Calculated properties

With DFT (PBEsol), we obtain for zircon-type lutetium phosphate [#141] a calculated Eg of 5.9 eV. Experiment gives it an optical gap of 8.6 eV (host exciton creation energy).
Calculations on rock-salt rubidium iodide [#225] with GW (G0W0@PBE) yield a calculated Eg of 6.0 eV. When it is measured, the band gap is 6.1 eV (rocksalt).
Calculations on MgGeO2 [#166] with DFT (PBEsol) yield a calculated Eg of 0.9 eV.
Calculations on galena (lead sulfide) [#225] with HSE06@PBE yield a calculated Eg of 0.6 eV. Experimentally, it has a band gap of 0.4 eV (galena).
With HSE06@PBE, we obtain for wurtzite GaN [P63mc] (-1.5% biaxial strain in the (0001) plane) a calculated Eg of 3.3 eV. Experimentally, unstrained GaN (hexagonal, P63mc) has a band gap of 3.4 eV.
Calculations on ZB gallium arsenide (at 2 GPa) with HSE06@PBE yield a calculated Eg of 1.5 eV. In the lab, GaAs (F-43m) at ambient pressure shows a band gap of 1.51 eV (77 K, photoluminescence peak).
With DFT (PBEsol), we obtain for Ti3CdC [#221] (on the lattice of Ti3AlC) a calculated Eg of 0.0 eV.
Calculations on cubic zinc telluride (+3% uniaxial strain along [111]) with GW (G0W0@PBE) yield a calculated Eg of 2.1 eV. Experimentally, unstrained ZnTe (sphalerite, F-43m) has a band gap of 2.2 eV.
Calculations on WC-type niobium nitride (at 1.5 GPa) with DFT (PBE) yield a calculated Eg of 0.0 eV. In experiments on NbN (phase not stated) at ambient pressure, the band gap is 0 eV (a metal, no gap).
With HSE06 hybrid DFT, we obtain for rock-salt potassium fluoride a calculated Eg of 8.4 eV. Experiment gives it a band gap of 10.8 eV (rock salt, mostly low-temperature values).
With HSE06+D3(BJ), we obtain for zinc-blende gallium phosphide a calculated Eg of 2.2 eV. Experiment gives GaP (F-43m) a band gap of 2.35 eV (sphalerite, 298 K).
Calculations on calcite-type aluminum orthoborate with HSE06@PBE yield a calculated Eg of 8.0 eV.
With r2SCAN meta-GGA, we obtain for 2H-zinc sulfide (-0.8% biaxial strain in the (0001) plane) a calculated Eg of 2.8 eV. Experimentally, unstrained ZnS (2H, P63mc) has a band gap of 3.91 eV (2 K, gap at Gamma).
Calculations on alpha-diplatinum silicide (at 7.5 GPa) with optB88-vdW yield a calculated Eg of 0.0 eV.
Calculations on NaNCO [R3m] (+1.5% biaxial strain in the (0001) plane) with HSE06@PBE yield a calculated Eg of 5.9 eV.
With GW (G0W0@PBE), we obtain for AlBN2 [R3m] a calculated Eg of 4.6 eV.
Calculations on cesium calcium hydride [#221] with PBE+D3(BJ) yield a calculated Eg of 3.2 eV.
Calculations on beryllium carbide [#225] with GW (G0W0@PBE) yield a calculated Eg of 2.0 eV.
Calculations on titanium hydride [#139] (on the lattice of HfH2) with WC yield a calculated Eg of 0.0 eV. Experiment gives unstrained TiH2 (Fm-3m) a band gap of 0 eV (metallic, no gap).
With DFT (PBEsol), we obtain for MgMoN2 [#194] (+2% biaxial strain in the (0001) plane, other dimensions held) a calculated Eg of 0.4 eV.
With r2SCAN meta-GGA, we obtain for L12 YPt3 (+2% biaxial strain in the (001) plane) a calculated Eg of 0.0 eV.
With r2SCAN meta-GGA, we obtain for sodium [#229] (at 4 GPa) a calculated Eg of 0.0 eV. Experimentally, Na (bcc, Im-3m) at ambient pressure has a band gap of 0 eV (a metal, no gap).
With DFT (PBEsol), we obtain for K4ZnAs2 [#166] a calculated Eg of 0.8 eV.
Calculations on B1 sodium chloride with GW (G0W0@PBE) yield a calculated Eg of 8.1 eV. Experimentally, NaCl (Fm-3m) has a band gap of 8.6 eV (298 K).